Computed values

Formula, Symmetry, Case, Method, Remark, Result, experimental value
BaAgP0.5Sb0.5, #194, random mixed crystal, r2SCAN+rVV10, -, volume 28.5 Å3/atom, -
holmium dihydride, #225, "neutral hydrogen vacancy defect (Vac_H), in the hydrogen-rich limit", r2SCAN, -, E_f 1.56 eV, -
Bi2OS2(40-1) slab, #12, "terminated by a half layer of Bi over S (out of OS), O (out of OS), a half layer of Bi and S, from the bulk band edges", HSE06, -, ionization potential (IP) 5.21 eV, -
Cu2HgSnTeS3, Cm, "(110) surface, ending in half a plane of Hg over Te and, on the other side, ending in half a plane of Hg over S", r2SCAN, -, avg. surface energy γs 0.35 J/m²; mean tensile surface stress τ (in-plane average) 0.2 N/m, -
Ir3Si, I4/mcm, dilute Zr solute, r2SCAN, it replaces Si; with a chemical potential of -1.7 eV for the replaced atom, solution energy relative to the elemental solute -1.60 eV, -
2H-CuGaO2, P63/mmc, "Cu and Ga on each other's sites, charge: 0", r2SCAN, -, ΔE for site exchange of a nearby atom pair 3.02 eV, -
ε-diiron nitride, -, -, r2SCAN, -, volume 10.1 Å3/atom, volume 9.75 Å³/atom (diffraction)
2H-tungsten disulphide, #194, carbon replacing sulfur (C_S), HSE06, further charges may be stable, E(0/-1) - E_VBM 0.71 eV; E_CBM - E(0/-1) 0.87 eV, -
CdGeN2, Pna21, In on Cd's site, r2SCAN with HSE06 band edges, -, E(+1/0) - E_VBM 2.25 eV; E_CBM - E(+1/0) 0.02 eV, -
Ti3Sn, Cmcm, "(001) surface, ending in Ti3Sn over Ti3Sn", r2SCAN, -, isotropic part of the surface stress tensor (positive for tension) 1.7 N/m, -
AsSe2(110) slab, #12, terminated by As over AsSe, r2SCAN+rVV10, -, surface energy 0.31 J/m², -
AgMn(PO4)2, C2/m, -, r2SCAN, -, ΔE_hull 18 meV/atom; E_coh 4.85 eV/atom; calculated density 4.24 g cm⁻³, -